DFT results

When a vanadium-for-cadmium substitution in tetragonal CdIn₂O₄ in I4₁/amd (substitution level 1/4) is calculated with DD-r2SCANH (remark: doubtful: the moment doesn't fit the electron count, so bands are partly filled on this k-mesh), the calculated largest energy gap near the Fermi level is 1.134 eV, the calculated HOMO-LUMO energy gap ΔE_HL is 0.000 eV, the M_tot per cell is 2.5 μ_B and the highest spin magnetic moment among all atomic sites is 1.960 μ_B. When Mg substituting for Be (site 1 of 3) in Be3Zn3SeTe5 in P3m1 (1 in 9) is calculated with GW (G0W0 from r2SCAN), the calculated largest energy gap near the Fermi level is 2.273 eV and the calculated HOMO-LUMO energy gap ΔE_HL is 2.273 eV. When rhombohedral Ti₄Pt₃NiGe₄ in R3m is calculated with HSE06, the calculated largest energy gap near the Fermi level is 1.228 eV and the calculated HOMO-LUMO energy gap ΔE_HL is 1.228 eV. We ran B1WC on monoclinic Ba₂CaSnSe₄ in P2/m and found that its calculated largest energy gap near the Fermi level is 2.352 eV and its calculated HOMO-LUMO energy gap ΔE_HL is 2.352 eV. When neutral V_Se (site 3 of 3) in monoclinic Sb₄SSe₃Te₂ in Cm (30-site supercell) is calculated with r2SCANh (remark: doubtful: the cells may differ in a second way, such as a distortion that only some of them made, so their differences needn't come from the stated change), the calculated largest energy gap near the Fermi level is 0.772 eV and the calculated HOMO-LUMO energy gap ΔE_HL is 0.772 eV. We ran PBE0-1/3 on orthorhombic Al₂NP in Pmn2₁ and found that its calculated largest energy gap near the Fermi level is 2.219 eV and its calculated HOMO-LUMO energy gap ΔE_HL is 2.219 eV. When neutral V_O (site 1 of 2) in monoclinic Mg₅NiO₆ in C2/m (36-site supercell) is calculated with PBEsol+U (remark: doubtful), the calculated largest energy gap near the Fermi level is 1.011 eV. When In_Ge in rhombohedral Mg₃ZnGe₂O₈ in R3̄m (substitution level 1/4) is calculated with HSE06, the calculated largest energy gap near the Fermi level is 3.148 eV, the calculated HOMO-LUMO energy gap ΔE_HL is 0.000 eV, the M_tot per cell is 1 μ_B and the highest spin magnetic moment among all atomic sites is 0.230 μ_B. When B_C in monoclinic AcCN₂F in P2₁/m (substitution level 1/6) is calculated with HSE06, the calculated largest energy gap near the Fermi level is 3.434 eV, the calculated HOMO-LUMO energy gap ΔE_HL is 1.196 eV, the M_tot per cell is 1 μ_B and the highest spin magnetic moment among all atomic sites is 0.318 μ_B. Measurements on PbS (Fm-3m) find a band gap of 0.41 eV (bulk). When galena (PbS) in Fm3̄m is calculated with HSE06, the calculated largest energy gap near the Fermi level is 0.761 eV and the calculated HOMO-LUMO energy gap ΔE_HL is 0.761 eV. When neutral Heᵢ in monoclinic Cd₃AsI₃ in Pm (28-site supercell) is calculated with HISS, the calculated largest energy gap near the Fermi level is 2.145 eV and the calculated HOMO-LUMO energy gap ΔE_HL is 2.145 eV. Experimentally, undoped CuAlS2 (I-42d) has a band gap of 3.45 eV. We ran HSE06 on In_Cu in chalcopyrite CuAlS₂ in I4̄2d (substitution level 1/8) and found that its calculated largest energy gap near the Fermi level is 1.435 eV and its calculated HOMO-LUMO energy gap ΔE_HL is 1.435 eV. Measurements on undoped Cd3ZnO4 (alloy, Fm-3m) find an optical gap of 2.8 eV. We ran r2SCANh on Au_Cd (site 1 of 2) in orthorhombic Cd₃ZnO₄ in Pmn2₁ (substitution level 1/12) and found that its calculated largest energy gap near the Fermi level is 0.881 eV, its calculated HOMO-LUMO energy gap ΔE_HL is 0.881 eV, its M_tot per cell is 1 μ_B and its highest spin magnetic moment among all atomic sites is 0.317 μ_B. Experiment gives undoped MgMoO4 (C2/m) a band gap of 4.97 eV (single crystal, optical absorption edge). We ran HSE06 on Si_Mg in wolframite-type MgMoO₄ (doped with 25% silicon) and found that its calculated largest energy gap near the Fermi level is 1.926 eV, its calculated HOMO-LUMO energy gap ΔE_HL is 1.540 eV and its M_tot per cell is 2 μ_B. When Ta_Os in monoclinic Rb₂OsF₂Br₄ in C2/m (substitution level 1/4) is calculated with HSE06, the calculated largest energy gap near the Fermi level is 1.083 eV, the calculated HOMO-LUMO energy gap ΔE_HL is 1.080 eV, the M_tot per cell is 7 μ_B and the highest spin magnetic moment among all atomic sites is 1.194 μ_B. When Li2BaMnV2O8 in P-3 is calculated with HSE06, the calculated largest energy gap near the Fermi level is 3.855 eV, the calculated HOMO-LUMO energy gap ΔE_HL is 3.855 eV and the highest spin magnetic moment among all atomic sites is 4.437 μ_B.